Simulation summary

NiRhAl3 in P3m1 / PBEsol / volume per atom 14.4 Å³/atom
4H-elemental silicon in P6_3/mmc, no. 194 / CHGNet 0.3.0 (machine-learned potential) / volume per atom 20.3 Å³/atom; vs experiment: Si (Fd-3m): volume 20.02 Å³/atom (298 K, diffraction)